First-principles data

formula & symmetry & system & theory & remark & result & experimental value \\
\hline
tetragonal ErTiSi & P4/nmm & - & HSE06 & - & density of states within about 0.2 eV of the Fermi level 1.247 states/eV per atom; spin polarisation near the Fermi level -83.23 %; largest spin moment on one atom 2.536 μB & ordered moment = 8.4 μB (for Er, give or take 0.5, at 2 K, by neutron diffraction, on a powder) \\
Co₂PtSi₂ & - & (100)-cut slab, about 13 Å thick (on the ordered crystal's own axes) & OFR2 & - & density of states within about 0.2 eV of the Fermi level 0.741 states/eV per atom & - \\
YSc4 & I4/m & (110) surface, 20.7 Å film & LDA & - & density of states within about 0.2 eV of the Fermi level 1.998 states/eV per atom & - \\
WRh8 & I4/mmm & - & PBEsol & - & density of states within about 0.2 eV of the Fermi level 0.975 states/eV per atom; shear modulus (Hill average) 171.7 GPa; Young's modulus (Hill average) 432.6 GPa; elastic constant C11 551.8 GPa; elastic constant C12 125.0 GPa; elastic constant C13 220.0 GPa & - \\
tetragonal MoRh₂Cu & I4/mmm & (100) slab, 5.8 Å film & BEEF-vdW & - & density of states within about 0.2 eV of the Fermi level 1.170 states/eV per atom & - \\
Cr2ZrS4 & C2/m & (001) surface, 5.4 Å film & LDA & - & density of states within about 0.2 eV of the Fermi level 0.656 states/eV per atom; spin polarisation near the Fermi level 20.62 %; largest spin moment on one atom 1.639 μB & - \\
monoclinic IrNi₃B₂ & C2/m & (001) slab, 12.0 Å film & PBEsol & - & density of states within about 0.2 eV of the Fermi level 0.587 states/eV per atom & - \\
tetragonal TaPdZn₂ & P4/mmm & - & MS-PBEl & - & density of states within about 0.2 eV of the Fermi level 0.403 states/eV per atom; mean Fermi velocity 5.715 10⁵ m/s & - \\
TaRh2Al & - & (110) film, about 10 Å thick, with Ga for the outermost Al & r²SCAN & - & density of states within about 0.2 eV of the Fermi level 0.673 states/eV per atom & - \\
cubic Te & Pm3̄m & (311) slab, 9.5 Å film & WC & doubtful & density of states within about 0.2 eV of the Fermi level 0.429 states/eV per atom & - \\
cubic PtBiSb & P2₁3 & (001) slab, 13.2 Å film & PBEsol & - & density of states within about 0.2 eV of the Fermi level 0.326 states/eV per atom & - \\
Pd₃AuSn & - & (001)-cut slab, about 9 Å thick (on the ordered crystal's own axes), with In for the outermost Sn & HISS & - & density of states within about 0.2 eV of the Fermi level 0.257 states/eV per atom & - \\